[evGW0@r2SCAN] AlBP2 in Pmn21, under uniaxial strain of +0.8% in the [001] direction: computed minimum direct energy gap = 1.562 eV
[HSEsol+SOC] K3Ga3S3Te2Se in P31m, on the lattice of Tl3Ga3S3Te2Se (remark: doubtful: a control may not isolate what it is meant to, or may not be quite as described): computed minimum direct energy gap = 0.748 eV
[r2SCAN+D3(BJ)-ATM] FrRb3I4 in Cmmm, with the lattice vectors of FrK3I4: computed minimum direct energy gap = 4.526 eV
[optB88-vdW] rhombohedral Al4C3 in R-3m, +2% biaxial strain parallel to (10-10), zero out-of-plane strain: computed minimum direct energy gap = 2.093 eV
[DFT (LDA)] CaIn2SnO6 in R3, +1.5% biaxial strain parallel to (10-10), zero out-of-plane strain: computed minimum direct energy gap = 1.655 eV
[DFT (LDA)] Ga6AlAsSb6 in Imm2, +1% uniaxial strain along [100] (remark: doubtful: the gap is so narrow that the bands may be crossed or inverted): computed minimum direct energy gap = 0.033 eV
[DFT-HSE06] ordered In0.8Ga0.2As0.2Sb0.8 in Imm2, -2.4% equibiaxial strain in (001): computed minimum direct energy gap = 0.230 eV
[Hartree-Fock+SOC] ordered RbIn0.5Ga0.5S2 in P2/m: computed minimum direct energy gap = 8.925 eV
[MVS] ordered In0.5Ga0.25Al0.25Se in C2: computed minimum direct energy gap = 1.950 eV
[DSH] Pb2MgI6 in P-31m: computed minimum direct energy gap = 3.858 eV
[DSH] B2AsSb in P-4m2, +3% shear, axes [100] and [001]: computed minimum direct energy gap = 1.358 eV
[DFT-HSE06] chalcopyrite-type ZnSiP2, under uniaxial strain of +1.6% in the [100] direction: computed minimum direct energy gap = 1.963 eV, strain energy per atom = 1.597 meV atom⁻¹, uniaxial stress (tension positive) = 1.746 GPa; vs expt.: unstrained ZnSiP2 (chalcopyrite, I-42d): smallest direct gap 2.98 eV (A transition, pseudodirect material)
[M06-SX] Li2CdSnBr6 in R3, +1.5% equibiaxial strain in (10-10): computed minimum direct energy gap = 3.861 eV
[DFT-HSE06] double perovskite Sr2AlNbO6, +3% equibiaxial strain in (111): computed minimum direct energy gap = 4.325 eV, strain energy per atom = 24.53 meV atom⁻¹, average in-plane stress (tensile positive) = 10.97 GPa
[MN12-SX] Ba3SiS4O in R3m, with the lattice vectors of Ba3GeS4O: computed minimum direct energy gap = 3.523 eV
[DFT (LDA)] tetragonal SrHfO3 in I4/mcm: computed minimum direct energy gap = 4.137 eV; vs expt.: SrHfO3 (Pnma): band gap 6.1 eV (film, spectroscopic ellipsometry)
[DFT-HSE06] CaAlGa3O7 in P1: computed minimum direct energy gap = 4.750 eV
[GW (G0W0 from HSE06)] KLaSe2 in P-3m1: computed minimum direct energy gap = 4.169 eV
[PBEsol+U] CaSc2TiO6 in R-3, with the lattice vectors of CaSc2HfO6: computed minimum direct energy gap = 3.755 eV
[DFT-HSE06] NaKTe in P-62m: computed minimum direct energy gap = 1.859 eV
[DFT-HSE06] ordered chalcopyrite ZnSnP2: computed minimum direct energy gap = 1.721 eV; vs expt.: band gap 1.66 eV
[DFT-HSE06] SnAs2Se4 in R-3m: computed minimum direct energy gap = 0.710 eV, hole effective mass (harmonic mean over directions) = 0.252 m_0
[DD-r2SCANH] NaAlSe2 in I4/mcm: computed minimum direct energy gap = 4.314 eV
[HISS] Pb5SnTe6 in C2/m, +2.25% biaxial strain parallel to (100), zero out-of-plane strain: computed minimum direct energy gap = 1.047 eV, strain energy per atom = 10.19 meV atom⁻¹, average in-plane stress (tensile positive) = 2.046 GPa
[DFT-PBEsol] Mg5STe4 in R3m: computed minimum direct energy gap = 1.806 eV
[DFT-PBEsol] Mg6HgSe3Te4 in R3m: computed minimum direct energy gap = 0.781 eV
[DD-RSH-CAM] ordered In0.75Ga0.25Te0.5Se0.25S0.25 in Cm: computed minimum direct energy gap = 1.495 eV
[r2SCANh] Fr2Ga2As2O in C2/m: computed minimum direct energy gap = 1.750 eV
[rev-vdW-DF2] RbScO2 in P63/mmc, at 6 GPa: computed minimum direct energy gap = 3.900 eV
[DFT-r2SCAN] K3InBr4 in I4/mmm, +3.6% biaxial strain parallel to (001), zero out-of-plane strain: computed minimum direct energy gap = 2.973 eV
[WC] SrAg2SiSTe3 in Cm: computed minimum direct energy gap = 1.172 eV
[HSE06+D3(BJ)] CN2OS2 in P212121, at 4 GPa: computed minimum direct energy gap = 3.375 eV